DFT results

formula & symmetry & system & measured & method & remark & result \\
\hline
Ge-IV(110) & - & film thickness: 9.7 Å, termination: H & - & DFT (LDA) & - & centre-to-centre vertical distance between the film's highest and lowest atoms other than hydrogen 9.326 angstrom; minimum pair distance r_min (H atoms omitted) 2.394 angstrom \\
SnPtS4 & P2/m & sheet, 1 layer & - & DFT (LDA) & - & ionization potential 6.18 eV \\
TiMoSe2Te2 & P3m1, no. 156 & substitutional arsenic impurity at the tellurium site (next to 3 Ti), 1-in-8 replacement & - & rev-vdW-DF2 & - & substitutional energy 0.93 eV \\
LaCuAl3 & I4mm & (100) surface, 4.3 Å film & - & PBE+D3(BJ) & doubtful: it includes the strain energy of another functional's geometry & E_surf 1.59 J m⁻² \\
PtPdSi2(100) & Pmn21, no. 31 & film 5.3 angstroms in thickness & - & DFT-PBE & - & E_surf 1.34 J m⁻² \\
Bi3SbTe6 & Pm, no. 6 & - & - & PBE+D3(BJ) & - & calculated energy gap 0.24 eV \\
WMoSi4 & C2/m & (100) surface, 7.9 Å film & - & optB88-vdW & doubtful: it includes the strain energy of another functional's geometry & E_surf 2.40 J m⁻² \\
ordered Si0.5Ge0.375Sn0.125 & P3m1, no. 156 & neutral missing germanium atom (next to 4 Ge), 32-atom host supercell & - & DFT-PBE & - & electronic density of states near the Fermi level (within about 0.4 eV) 0.162 states/eV per atom \\
β-GaS & P63/mmc & sheet, 2 layers & GaS (P63/mmc): ionisation energy 6.5 eV & PBE+D3(BJ) & - & ionization potential 6.00 eV \\
Al6SbP2As3(10-10) & P31m, no. 157 & film 12.0 angstroms in thickness & - & DFT-PBEsol & - & E_surf 0.78 J m⁻² \\
ordered Hf0.5Ti0.5O2 & I41/a, no. 88 & - & Hf0.5Ti0.5O2 (Pbcn): density 7.21 g/cm³ & DFT-PBEsol & - & ρ 7.631 g/cm³; mean NN distance 1.896 angstrom; unit-cell parameter a 4.940 angstrom; Ti–neighbour distance averaged over the 4 closest atoms 1.848 angstrom \\
NiAl & P213, no. 198 & - & - & PW91 & - & electronic density of states near the Fermi level (within about 0.2 eV) 0.313 states/eV per atom \\
ordered In0.5Ga0.5Te & P-6m2, no. 187 & - & - & vdW-DF-C09 & - & calculated energy gap 0.19 eV \\
LiAg2Cd & P4/mmm, no. 123 & - & - & DFT-PBE & - & electronic density of states near the Fermi level (within about 0.2 eV) 0.306 states/eV per atom; mean carrier speed at the Fermi energy 10.28 10⁵ m/s \\
fcc Ni(111) & - & film 8.1 angstroms in thickness & - & WC & - & net spin moment 0.67 μ_B/atom \\
CoPtGeSi(100) & Pmn21, no. 31 & film 3.5 angstroms in thickness & - & DFT-PBEsol & - & electron work function 4.70 eV \\
BiSbTe3 & R3m, no. 160 & freestanding sheet, 3 ML & - & HSE06@PBE & doubtful & ionization potential 4.71 eV \\
PdPt3Al3Ge & P1, no. 1 & - & - & DFT-r2SCAN & - & electronic density of states near the Fermi level (within about 0.4 eV) 0.222 states/eV per atom \\
α-GeSe & Pnma, no. 62 & freestanding sheet, 4 ML & GeSe (orthorhombic layered, Pnma): ionisation energy 5.48 eV (XPS) & DFT (LDA) & - & ionization potential 4.47 eV \\
B20 NiSi(001) & P213, no. 198 & film 4.5 angstroms in thickness & - & DFT-PBEsol & - & electronic density of states near the Fermi level (within about 0.2 eV) 0.400 states/eV per atom \\
c-Na3SbS4(001) & - & film 10.7 angstroms in thickness & - & DFT-r2SCAN & - & mean NN distance 2.561 angstrom; extent of the slab's atomic coordinates along the surface normal 9.944 angstrom; shortest interatomic distance 2.337 angstrom \\
InGaZnO4(11-20) & R3m, no. 160 & film 8.2 angstroms in thickness & - & DFT-PBEsol & doubtful: it includes the strain energy of another functional's geometry & E_surf 1.13 J m⁻² \\
rutile SnO2 & P42/mnm & (100) surface, 7.2 Å film & - & SevenNet-l3i5 (machine-learned potential) & - & E_surf 1.09 J m⁻² \\
ScIn2Al3N6 & P31m, no. 157 & - & - & PET-OMat-S (machine-learned potential) & - & volume 13.0 Å^3/atom \\